DFT results

Crystal	Symmetry	System	experiment	Functional	Remark	Result
layered TiLiO2	R-3m, no. 166	-	-	GGA-PBE	-	density of states N(E) averaged over approximately E_F ± 0.4 eV 0.402 states/eV per atom
PbSb2O6	P-31m, no. 162	-	volume = 14.49 Å³/atom (diffraction)	LDA	-	mean atomic volume 14.3 Å³ per atom
CoNiIrSi6	Imm2	-	-	PET-OMat-S (machine-learned potential)	-	Voigt–Reuss–Hill shear modulus 43.11 GPa; isotropic Young's modulus in the Voigt–Reuss–Hill (VRH) scheme 119.2 GPa; highest Γ-point phonon frequency of the simulation cell 390.4 cm^-1; ΔE_mix vs. Immm CoNi2Si6 and Immm CoIr2Si6 -1.991 meV atom⁻¹; ν_H 0.383; longitudinal sound velocity v_l (polycrystalline) 5.973 km s⁻¹
rhombohedral GeTe(11-20) surface	-	16.9 Å thick film	-	GGA-PBEsol	-	E_vac − E_VBM 4.72 eV
AuLiAsCl(010) surface	Pmmn, no. 59	9.5 Å thick film	-	GGA-PBEsol	-	surface energy γ 0.48 J/m²
Pb5S4Se	C2/m, no. 12	-	-	PET-MAD-S 1.6 (machine-learned potential)	-	lowest optical phonon frequency at Γ (imaginary shown as negative) 38.10 cm^-1
AuCu2Sc3Si3	Amm2, no. 38	-	-	vdW-DF2	-	density of states N(E) averaged over approximately E_F ± 0.4 eV 0.274 states/eV per atom; ΔE_mix vs. P31m ScCuSi and P31m ScAuSi -1.628 meV atom⁻¹
hcp Ag	P63/mmc	(10-10) surface, 7.5 Å film	Ag (Fm-3m): mean surface energy = 1.1 J/m²	PET-MAD-S 1.6 (machine-learned potential)	-	surface energy γ 0.96 J/m²
Ga2AsBi	R3m	(11-20) surface, 10.5 Å film	-	LDA	-	nearest-neighbor distance averaged over all atoms 2.494 Å; slab thickness between the outermost nuclei 9.330 Å; closest atom–atom distance 2.409 Å
D0c AlPt3(101) surface	-	8.9 Å thick film	-	GGA-PBEsol	-	vacuum work function 5.28 eV
MnP-type NiSi	Pnma	(001) surface, 5.5 Å film	-	GGA-PBEsol	-	density of states N(E) averaged over approximately E_F ± 0.2 eV 0.628 states/eV per atom
Pt2Bi3Sb	R-3	(0001) surface, 4.0 Å film	-	GGA-PBEsol	-	vacuum work function 3.94 eV
WMo4	Fmmm	(010) surface, 8.9 Å film	-	MACE-MPA-0 (machine-learned potential)	-	surface energy γ 2.86 J/m²
LuYF6	P2/m, no. 10	Zr-for-Y substitution (Zr_Y), 1 in every 4 substituted	-	GGA-PBEsol	-	cell parameter a 4.253 Å; b 3.855 Å; c lattice constant 6.648 Å; average distance from the impurity site to the 8 nearest atoms 2.217 Å; relative change in mean atomic volume -1.097 %
Li3Bi	Immm	-	Li3Bi (Fm-3m): band gap = 0.7 eV (thermal gap)	HSE03	-	calculated E_gap 0.69 eV
Au	-	(111) film, about 13 Å thick	-	GGA-PBEsol	-	cell parameter a 4.582 Å; nearest-neighbor distance averaged over all atoms 2.736 Å; distance between the outermost atomic planes 11.72 Å
Nb2Sc2BC	Cm, no. 8	P-for-C substitution (P_C) (next to 4 Nb and 2 Sc), 1 in every 4 substituted	-	GGA-PBE	-	substitution energy -0.64 eV
C15 PbAu2	-	neutral vacancy on the Pb sublattice (V_Pb), calculated in a cell of 24 atoms	-	GGA-PBE	-	calculated HOMO-LUMO gap 0.000 eV
Hg4ZnS5	R3m	(11-20) surface, 4.2 Å film	-	MACE-MPA-0 (machine-learned potential)	-	surface energy γ 0.12 J/m²
NiTiSi4(11-20) surface	R-3m, no. 166	3.6 Å thick film	-	PET-OMat-S (machine-learned potential)	-	surface energy γ 1.42 J/m²
Al2PSb	R3m	(11-20) surface, 8.3 Å film	-	HSE06@PBE	-	calculated lowest direct bandgap 1.866 eV
Hf2Zr3NbN6	P2/m	O substituting for N (next to 1 Hf, 1 Nb and 4 Zr), 1 in 12	-	GGA-PBEsol	-	substitution energy -1.31 eV
β-Si3N4(0001) surface	P63/m, no. 176	4.3 Å thick film	-	RPBE	-	E_vac − E_VBM 5.65 eV
moganite (SiO2)	-	(001) face, 3.4 Å thick film	SiO2 (amorphous): electron affinity = 0.9 eV (300 K, approximate)	PBE0@PBE	-	EA 2.63 eV
GaInSe2	R3m, no. 160	freestanding sheet, 4-layer stack	-	r2SCAN+SOC	doubtful	E_vac − E_VBM 5.05 eV
Ti2GeSi3	C2, no. 5	-	-	GGA-PBEsol	-	density of states N(E) averaged over approximately E_F ± 0.2 eV 0.365 states/eV per atom
Mo	-	-	volume = 15.57 Å³/atom (diffraction)	SevenNet-0 (machine-learned potential)	-	mean atomic volume 15.9 Å³ per atom
GaSc5N6	P-62m, no. 189	-	-	GGA-PBEsol	-	calculated E_gap 0.73 eV
MoPAs(010) surface	Cmc21, no. 36	17.3 Å thick film	-	GGA-PBE	-	vacuum work function 4.74 eV
InScAlN3	P3m1, no. 156	neutral interstitial H atom (H_i), 24-atom simulation cell, with respect to the elemental phases	-	GGA-PBE	-	formation energy E_f 2.04 eV
rutile (TiO2)	-	(110) face, 12.9 Å thick film	bulk TiO2 (rutile, P42/mnm): band gap = 3.03 eV	LDA	-	calculated E_gap 2.08 eV
Sn3ZnO4	-	freestanding sheet	-	GGA-PBEsol	doubtful	E_vac − E_VBM 5.35 eV